At the RPBE level, trigonal Ag3IBr2 in P-3m1 shows a hole mass (harmonic mean over directions) of 0.620 m_e, a shear modulus (Hill average) of 7.10 GPa, a Young's modulus (Hill average) of 19.65 GPa, an elastic constant C11 of 38.26 GPa and an elastic constant C12 of 23.96 GPa.

Measurements on PbSe (Fm-3m) find a volume of 28.71 Å³/atom (diffraction). According to PET-MAD-S 1.6 (machine-learned potential), rock-salt PbSe in Fm-3m has a volume of 30 Å³/atom.

At the PBE level, cubic W2CsC6 in Fd-3m shows a density of 4.995 g/cm³, a mean distance to the nearest neighbour of 2.273 Å, a lattice constant a of 11.51 Å and a mean distance from the C site to its 2 nearest neighbours of 2.048 Å.

According to PBE, hexagonal Ba in P63/mmc (remark: doubtful) has a mean Fermi velocity of 1.864 10⁵ m/s.

At the PBE level, orthorhombic NbTiO4 in Pca21 shows a volume of 12 Å³/atom.

In experiments on Fe3Si (Fm-3m), the volume is 11.34 Å³/atom (diffraction). At the PET-OMat-S (machine-learned potential) level, cubic Fe3Si in Pm-3m shows a volume of 11 Å³/atom.

At the TPSS level, rhombohedral ordered Si0.5Sn0.5 in R-3m (+2% biaxial strain in the (11-20) plane) (remark: without LO-TO splitting) shows a highest zone-center phonon of 416 cm-1.

At the PBEsol level, Na2InAl in F-43m shows a bulk modulus of 30 GPa.